Calculated properties

r²SCAN+rVV10 gives MnFe6Co (P4/mmm, tetragonal) (P4/mmm ordered phase, 100% dissimilar pairs) (remark: doubtful) a V/N of 11.8 Å³ per atom. Experiment gives HfGeO4 (I41/a) a volume of 10.34 Å³/atom (diffraction). PET-OMat-S (machine-learned potential) gives HfGeO4 (P-4m2) a V/N of 10.9 Å³ per atom. MACE-MPA-0 (machine-learned potential) gives Sr2OsGaO6 (Fm-3m, cubic) (remark: not the ground state) a V/N of 12.5 Å³ per atom. GFN1-xTB (tight binding) gives Co3NiSi8 (Cmmm) (-0.5% biaxial strain in the (001) plane) a V/N of 13.8 Å³ per atom. Measurements on AuGa2 (Fm-3m) find a volume of 18.57 Å³/atom (diffraction). PET-OMAD-S (machine-learned potential) gives AuGa2 (Fm-3m) a V/N of 18.7 Å³ per atom. PBEsol gives YScAlN3 (Cmmm, orthorhombic) a V/N of 11.6 Å³ per atom. r2SCAN gives Ga3Al3As5Sb (Cm, monoclinic) (+1% equibiaxial strain in (001)) a V/N of 24.2 Å³ per atom. PBEsol gives TiTa2NbCo8 (R3m, rhombohedral) a V/N of 12.1 Å³ per atom.